DFT results

When hexagonal tungsten carbide [P-6m2, No. 187] is calculated with r2SCAN+SOC, the volume per atom is 10.4 Å³/atom. In experiments on it, the volume is 10.32 Å³/atom (diffraction).